LaMn2Ge2N [Cmmm], +2% biaxial strain in the (001) plane by HSE03 => net magnetic moment μ 0.00 μ_B/atom
ilmenite-type MnNiO3 [R-3], -2% biaxial strain in the (0001) plane by r2SCAN+rVV10 => net magnetic moment μ 0.20 μ_B/atom; vs lab value: unstrained MnNiO3 (R-3): saturation moment per atom = 0.152 μB (0 K)
Tl2VF6 [Fm-3m], +1.6% uniaxial strain along [111] by PBEsol => net magnetic moment μ 0.11 μ_B/atom
MgRhNi2C [P4/mmm], on the lattice of MgCoNi2C by LDA => net magnetic moment μ 0.00 μ_B/atom
copper manganese iodide (Cu2MnI4) [I-42m], keeping the Cu2CoI4 lattice by LDA => net magnetic moment μ 0.00 μ_B/atom
cobalt aluminum silicide (Co2AlSi) [Fm-3m], biaxially strained by -0.8% in the (110) plane by PBEsol => net magnetic moment μ 0.28 μ_B/atom
intermetallic FeMn [Pm-3m] by rSCAN => net magnetic moment μ 3.11 μ_B/atom
intermetallic MnVFe10 [C2/m] by MS-PBEl (remark: doubtful) => net magnetic moment μ 1.78 μ_B/atom
Mo3SSe3Te2 [P3m1], keeping the Zr3SSe3Te2 lattice by rVV10 => net magnetic moment μ 0.23 μ_B/atom
Ni7Ge [Fm-3m], +3.6% biaxial strain in the (001) plane by r²SCAN => net magnetic moment μ 0.47 μ_B/atom
magnesium lanthanum iron selenide (MgLa2FeSe6) [R-3] by HSE06 => net magnetic moment μ 0.07 μ_B/atom
intermetallic Cr5Pt [Cmmm] by r²SCAN (remark: doubtful) => net magnetic moment μ 0.65 μ_B/atom
L10 iron platinum, under 3 GPa pressure by PBEsol => net magnetic moment μ 1.59 μ_B/atom; vs lab value: FePt (P4/mmm) at ambient pressure: net moment = 1.7 μB/atom
intermetallic CoPt3 [R-3m] by r²SCAN => net magnetic moment μ 0.77 μ_B/atom; vs lab value: Co0.25Pt0.75 (Pm-3m): saturation moment per atom = 0.61 μB
lead iron tungsten oxide (Pb2FeWO6) [Fm-3m], keeping the Ba2FeWO6 lattice by PBEsol+SOC => net magnetic moment μ 0.40 μ_B/atom
FeWF6 [Fm-3m] by LDA => net magnetic moment μ 0.25 μ_B/atom
MnCuZn6 [P4/mmm] by PBEsol (remark: doubtful: it relaxed to a cell whose proportions differ from the given one's by over 8%) => net magnetic moment μ 0.36 μ_B/atom
calcium nickel oxide (Ca3Ni2O5) [Immm] by WC => net magnetic moment μ 0.07 μ_B/atom
MnCo3Se4 [P-43m] by HSE06 => net magnetic moment μ 1.75 μ_B/atom
intermetallic MnCo3Ga4 [P4/mmm], +3% uniaxial strain parallel to [001] by PBEsol+SOC => net magnetic moment μ 0.29 μ_B/atom
calcium iridium oxide (CaIr2O6) [P-31m], keeping the BaIr2O6 lattice by vdW-DF2 => net magnetic moment μ 0.23 μ_B/atom
intermetallic NbAl2Mn3 [P4/mmm], keeping the HfAl2Mn3 lattice by rMS-RPBEl => net magnetic moment μ 1.35 μ_B/atom
intermetallic VPd6In [P4/mmm] by optB88-vdW => net magnetic moment μ 0.10 μ_B/atom
intermetallic Mn2CoSn [F-43m], +2.4% uniaxial strain parallel to [111] by PBEsol (remark: doubtful) => net magnetic moment μ 0.75 μ_B/atom; vs lab value: unstrained Mn2CoSn (F-43m): saturation moment per atom = 0.745 μB (polycrystal, 5 K, SQUID)